Computed values

compound; space group; system; functional; remark; highest phonon wavenumber at q = 0 (without LO–TO splitting) [cm-1]; lab value
La2 N3 O1 Y2; #6; -; r2SCAN; without LO-TO splitting; 501; -
NaAgLiSb (sodium silver lithium antimonide); #186; +1% biaxial strain in the (0001) plane; AM05; without LO-TO splitting; 315; -
CdZn3SeTe3; Pmm2; on the lattice of MgZn3SeTe3; PBEsol; without LO-TO splitting; 207; -
VFe4AlSi2 (vanadium iron aluminum silicide); #166; -0.75% biaxial strain in the (10-10) plane; PBEsol; without LO-TO splitting; 401; -
CaPdBi2O6 (calcium palladium bismuth oxide); #146; -; r2SCAN; without LO-TO splitting; 640; -
ScRhFeCd intermetallic; #216; -; LDA; without LO-TO splitting; 226; -
Cu2O; Pn-3m; +4.5% shear strain between [110] and [001]; PET-OMat-S+D3(BJ) (machine-learned potential); without LO-TO splitting; 675; unstrained Cu2O (cuprite, Pn-3m): highest zone-centre phonon 605 cm⁻¹ (single crystal, infrared reflectance with Kramers-Kronig transformation)
Cu6ZnAl intermetallic; #187; -; PBEsol; without LO-TO splitting; 310; -
Ba1 Ca1 In2 O2 Sr4; #139; +3.38% shear strain between [001] and [100]; r2SCAN; without LO-TO splitting; 303; -
Mg3BeS2Se2; R3m; -; PBEsol; without LO-TO splitting; 597; -
AgPt2Zn2Ga2 intermetallic; #166; -; PBEsol; without LO-TO splitting; 217; -
Ge2 La1 Pd1 Si1; #107; +2% biaxial strain in the (100) plane, other dimensions held; PBEsol; without LO-TO splitting; 325; -
LaAg3In2 intermetallic; #65; -; PBEsol; without LO-TO splitting; 206; -
TiNiSi4 (titanium nickel silicide); #123; -; SevenNet-0 (machine-learned potential); without LO-TO splitting; 353; -
C4 Nb2 Si1 Ti1; #156; -; SevenNet-l3i5 (machine-learned potential); without LO-TO splitting; 776; -
Au2 Ba3 Br2 O4 Sr1; #8; -; PBEsol; without LO-TO splitting; 590; -